As measured, Al (Fm-3m) has a volume of 16.60 Å³/atom (diffraction). PBEsol gives Al (aluminum) in Fm-3m, #225 a cell volume per atom of 16 A^3/atom.